Calculated properties

At the DFT-PBEsol level, NbRh (Pmma) shows a N(E) within ~0.2 eV of EF of 1.023 states/eV per atom and a Fermi-surface average of vF of 4.025 10⁵ m/s. At the DFT-PBEsol level, a free-standing 2D crystal of Te4 Ti1 Zr1 (in-plane strain: +0.75%, biaxial) shows a N(E) within ~0.2 eV of EF of 0.399 states/eV per atom, an E_strain of 0.206 meV/atom and a mean in-plane 2D stress (positive = tensile) of 0.373 N/m. At the SCAN level, Ga1 Se1 Te1 Tl1 (P4mm) (pressurized to 8 GPa) shows a N(E) within ~0.2 eV of EF of 0.359 states/eV per atom and a Fermi-surface average of vF of 9.289 10⁵ m/s. According to DFT-PBE, Fe3Co2Ni (P4/mmm) has a N(E) within ~0.2 eV of EF of 1.049 states/eV per atom, a spin polarization near the Fermi level of -70.53 % and a largest on-site spin moment of 2.806 Bohr magnetons. At the DFT-PBE level, AgCuAl6 (P4/mmm) shows a N(E) within ~0.2 eV of EF of 0.351 states/eV per atom. At the DFT-PBEsol level, Pt1 Se1 Te1 Zn1 (P4/mmm) shows a N(E) within ~0.2 eV of EF of 0.331 states/eV per atom and a Fermi-surface average of vF of 9.777 10⁵ m/s. According to WC, Ag3 Pt1 (Pm-3m) (remark: doubtful) has a N(E) within ~0.2 eV of EF of 0.306 states/eV per atom. According to DFT-PBEsol, CGeSi4 (Imm2) (remark: doubtful) has a N(E) within ~0.2 eV of EF of 0.079 states/eV per atom. At the DFT-PBE level, LaNi2B2C (I4/mmm) shows a N(E) within ~0.2 eV of EF of 0.385 states/eV per atom, a ħω_p (directional average) of 4.565 eV, an in-plane Drude plasma frequency of 4.875 eV, a ħω_p,c of 3.872 eV, a product of resistivity and electron mean free path, averaged over directions of 12.01 10⁻¹⁶ Ω m² and a basal-plane ρλ of 10.16 10⁻¹⁶ Ω m². At the DFT-PBEsol level, TaC (P-6m2) (on the lattice of TaN) shows a N(E) within ~0.2 eV of EF of 0.715 states/eV per atom, a Fermi-surface average of vF of 4.189 10⁵ m/s, a ħω_p (directional average) of 5.981 eV, an in-plane Drude plasma frequency of 6.244 eV, a ħω_p,c of 5.416 eV and a product of resistivity and electron mean free path, averaged over directions of 6.566 10⁻¹⁶ Ω m². Experimentally, unstrained TaC (Fm-3m) has a plasma energy of 7.9 eV (fit to optical phase data). According to DFT-PBE, Mo4 Ta1 Ti1 W2 (R-3m) has a N(E) within ~0.2 eV of EF of 0.611 states/eV per atom. At the DFT-PBE level, Sr2TiNbO6 (P4/mmm) (-1.5% biaxial strain in the (001) plane) shows a N(E) within ~0.2 eV of EF of 0.204 states/eV per atom, an E_strain of 7.273 meV/atom and a half-trace of the in-plane stress tensor (compression negative) of -6.031 GPa. According to DFT-r2SCAN, Al1 Co1 (Pm-3m) (in the HfCo lattice) has a N(E) within ~0.2 eV of EF of 1.005 states/eV per atom, a Fermi-surface average of vF of 3.427 10⁵ m/s, a spin polarization near the Fermi level of -67.11 % and a largest on-site spin moment of 1.363 Bohr magnetons. At the DFT-PBEsol level, Be4 Ti1 V1 (F-43m) shows a N(E) within ~0.2 eV of EF of 0.760 states/eV per atom, a spin polarization near the Fermi level of -45.52 % and a largest on-site spin moment of 1.325 Bohr magnetons. According to DFT-PBE, alpha-Fe has a N(E) within ~0.2 eV of EF of 0.960 states/eV per atom, a Fermi-surface average of vF of 3.959 10⁵ m/s, a spin polarization near the Fermi level of 47.50 % and a largest on-site spin moment of 2.232 Bohr magnetons. When it is measured, the ordered moment is 2.2 μB (bcc, for Fe, 0 K, neutron diffraction). According to DFT-PBE, SrCaRu2O6 (I-42m) (-1.2% biaxial strain in the (001) plane) has a N(E) within ~0.2 eV of EF of 0.431 states/eV per atom, a spin polarization near the Fermi level of -44.52 %, a largest on-site spin moment of 1.030 Bohr magnetons, an E_strain of 3.103 meV/atom and a half-trace of the in-plane stress tensor (compression negative) of -3.540 GPa. At the DFT-r2SCAN level, Fe2 Ni1 (I4/mmm) (pressurized to 4.5 GPa) shows a N(E) within ~0.2 eV of EF of 0.665 states/eV per atom, a Fermi-surface average of vF of 4.343 10⁵ m/s, a spin polarization near the Fermi level of -58.48 % and a largest on-site spin moment of 2.809 Bohr magnetons. According to DFT-PBE, ZnCuO2 (P4/mmm) has a N(E) within ~0.2 eV of EF of 0.192 states/eV per atom, a Fermi-surface average of vF of 6.158 10⁵ m/s, an elastic constant C11 of 359.7 GPa, an elastic constant C12 of 216.7 GPa, an elastic constant C13 of 42.41 GPa and an elastic constant C33 of 230.7 GPa. At the DFT-PBEsol level, Co3 Fe1 Ni1 (R3m) shows a N(E) within ~0.2 eV of EF of 1.192 states/eV per atom, a spin polarization near the Fermi level of -62.48 % and a largest on-site spin moment of 2.270 Bohr magnetons. At the DFT-PBE level, Hf1 Se6 Ti1 Zr1 (P3m1) (remark: doubtful) shows a N(E) within ~0.2 eV of EF of 0.448 states/eV per atom. According to DFT-PBEsol, face-centered cubic Pt has a N(E) within ~0.2 eV of EF of 1.779 states/eV per atom, a Fermi-surface average of vF of 4.308 10⁵ m/s, a modulus of rigidity (Hill average) of 67.49 GPa, an E_VRH of 187.9 GPa, an elastic constant C11 of 359.7 GPa and an elastic constant C12 of 255.0 GPa. Experiment gives it a shear modulus of 60.9 GPa (annealed), a Young's modulus of 171 GPa (298 K, commercially pure), a C11 of 346.7 GPa (cubic, single crystal) and a C12 of 250.7 GPa (fcc, 298 K). According to DFT-PBE, N1 Sn3 Tl1 (Pm-3m) has a N(E) within ~0.2 eV of EF of 0.589 states/eV per atom. According to DFT-PBE, NiCu7 (C2/m) (-1.2% biaxial strain in the (001) plane) has a N(E) within ~0.2 eV of EF of 0.385 states/eV per atom. According to DFT-r2SCAN, Zr2Ag (I4/mmm) has a N(E) within ~0.2 eV of EF of 0.563 states/eV per atom and a Fermi-surface average of vF of 4.418 10⁵ m/s. According to r2SCAN+rVV10, B2 MgSc (-1% uniaxial deformation along [110]) has a N(E) within ~0.2 eV of EF of 1.066 states/eV per atom, a Fermi-surface average of vF of 3.563 10⁵ m/s, an E_strain of 0.533 meV/atom and a uniaxial stress (tension positive) of -0.747 GPa. At the RPBE level, fluorite-type NiSi2 (pressurized to 4.5 GPa) shows a N(E) within ~0.2 eV of EF of 0.295 states/eV per atom and a Fermi-surface average of vF of 6.724 10⁵ m/s. According to DFT-r2SCAN, Ge2 La1 Pd2 (I4/mmm) (-4.5% uniaxial deformation along [001]) has a N(E) within ~0.2 eV of EF of 0.451 states/eV per atom, an E_strain of 12.40 meV/atom and a uniaxial stress (tension positive) of -4.395 GPa. According to DFT (LDA), Mn2FePtNi4 (Pmm2) has a N(E) within ~0.2 eV of EF of 1.272 states/eV per atom, a spin polarization near the Fermi level of 23.99 % and a largest on-site spin moment of 3.033 Bohr magnetons. According to DFT-PBE, Ba1 Bi1 Cl1 Mg1 (P4/nmm) has a N(E) within ~0.2 eV of EF of 0.269 states/eV per atom. At the r2SCAN+rVV10 level, Ge2InSbTe5 (R3m) (remark: doubtful) shows a N(E) within ~0.2 eV of EF of 0.201 states/eV per atom. At the DFT-PBEsol level, Co1 Fe1 Mn2 Ti2 V2 (P4mm) (-1% uniaxial deformation along [001]) shows a N(E) within ~0.2 eV of EF of 0.638 states/eV per atom, a spin polarization near the Fermi level of 25.51 %, a largest on-site spin moment of 0.517 Bohr magnetons, an E_strain of 1.318 meV/atom and a uniaxial stress (tension positive) of -3.385 GPa. According to DFT-PBE, AlGaNAs (R3m) has a N(E) within ~0.2 eV of EF of 0.284 states/eV per atom and a Fermi-surface average of vF of 6.661 10⁵ m/s.